At the PBEsol level, In3NSb2 in #156 (remark: without LO-TO splitting) shows a maximum zone-center phonon frequency (no LO-TO splitting) of 490 1/cm.

According to PBEsol, ordered InP0.5As0.5 in #160 (+3% biaxial strain in the (0001) plane, other dimensions held) has a frequency of the lowest Γ-point optical mode (negative values denote imaginary frequencies) of 38.28 1/cm.

At the HISS level, the Co-Cu-Ag-Al compound Co4CuAgAl2 in #65 (+1.5% biaxial strain in the (001) plane) (remark: doubtful: the run may have ended in a false, metastable or unconverged electronic or spin state) shows a magnetic moment of 0.86 μB/atom.

According to HSE06, AgCd2AlTe4 in I-42m (at 6 GPa) has a computed min. direct gap of 2.176 eV.

According to PBEsol0, Ga3AlNP3 in #25 has a computed Eg of 2.15 eV.

At the r2SCAN level, SiSe2 (silicon diselenide) in #122 (+3.6% biaxial strain in the (001) plane, other dimensions held) shows an avg. NN distance rNN of 2.301 angstrom, a minimum first-shell distance around Se of 2.301 angstrom and a longest Se–X distance (X = first-shell neighbor) of 2.301 angstrom.

According to MACE-MPA-0 (machine-learned potential), YZr2Ni2 in I4/mmm (remark: doubtful: it relaxed to a cell whose proportions differ from the given one's by over 8%) has an elastic stiffness constant C44 of 28.50 GPa, a ν_VRH of 0.391, a longitudinal sound speed in the polycrystalline material of 4.365 km s⁻¹, an isotropic aggregate VS of 1.847 km s⁻¹ and a Debye temperature from elastic constants of 227.9 K.

According to rVV10, ZrTiSe4 in P2/m has a mean atomic volume of 24.2 Å³ per atom. Measurements on it find a volume of 23.13 Å³/atom (diffraction).

According to LDA, A15 V3Sn has a mean density of states in a window of roughly ±0.4 eV centred on EF of 1.421 states/eV per atom.

At the PBEsol level, the Ag-In-Au-Sn compound AgInAu2Sn2 in #160 shows a formation energy of -0.17 eV per atom.

At the optB88-vdW level, RhClIBr in C2 shows a formation energy of -0.76 eV per atom.

According to LDA, open-framework silicon (Si24) in #63 (remark: without LO-TO splitting) has a maximum zone-center phonon frequency (no LO-TO splitting) of 534 1/cm. In the lab, Si (Fd-3m) shows a highest zone-centre phonon of 520 cm⁻¹ (Raman scattering).

At the PBEsol+D3(BJ) level, NaCaCdSb in F-43m (remark: doubtful: the gap is so narrow that the bands may be inverted) shows a direction-averaged hole mass mh (harmonic mean) of 0.548 m_e.

According to LDA, RbCO3 in R-3c (remark: doubtful: the average over energy may be far from the value at the Fermi level itself, and can even change the other way) has a mean density of states in a window of roughly ±0.2 eV centred on EF of 1.099 states/eV per atom.

At the r2SCAN level, HgBe3S2Se2 in #25 (+1.6% biaxial strain in the (001) plane) (remark: without LO-TO splitting) shows a maximum zone-center phonon frequency (no LO-TO splitting) of 582 1/cm.

According to PBEsol, ordered In0.25Ga0.75As0.25Sb0.75 in #160 (-3% biaxial strain in the (0001) plane) has a frequency of the lowest Γ-point optical mode (negative values denote imaginary frequencies) of 28.49 1/cm.